DFT results

GeSiCSn (Cc) (at 10 GPa) was studied in HSE06, where its mean atomic volume equals 16.4 Å^3/atom.

Within rMS-RPBEl, CsKNa2C4 (Pmm2) is found to have a mean atomic volume of 24.0 Å^3/atom.

Within r2SCAN, BaAg2SiSe4 (I222) is found to have a mean atomic volume of 26.5 Å^3/atom.

Within r2SCAN, CrRh2Sn (I4/mmm) (-1% uniaxial strain along [110]) is found to have a mean atomic volume of 15.1 Å^3/atom.

TiFe4S4 (I4/m) was studied in PBEsol, where its mean atomic volume equals 12.9 Å^3/atom.

Sn2SeS3 (R-3m) was studied in PBEsol, where its mean atomic volume equals 24.0 Å^3/atom.

MgZn2S2Te (P3m1, No. 156) was studied in AM05, where its mean atomic volume equals 23.4 Å^3/atom.

Within PBEsol, CaLa2SnN (P4/mmm, No. 123) is found to have a mean atomic volume of 24.8 Å^3/atom.

NiSn2 (Fm-3m) was studied in HSE06, where its mean atomic volume equals 19.9 Å^3/atom.

Within r2SCAN, SrAgBi (I4_1md, No. 109) is found to have a mean atomic volume of 31.5 Å^3/atom. When SrAgBi (P63/mmc) is measured, the volume is 29.10 Å³/atom (diffraction).

NbVFe (Imma, No. 74) was studied in r2SCAN, where its mean atomic volume equals 13.7 Å^3/atom.

Within PBEsol, Re3C (P-6m2, No. 187) is found to have a mean atomic volume of 12.2 Å^3/atom.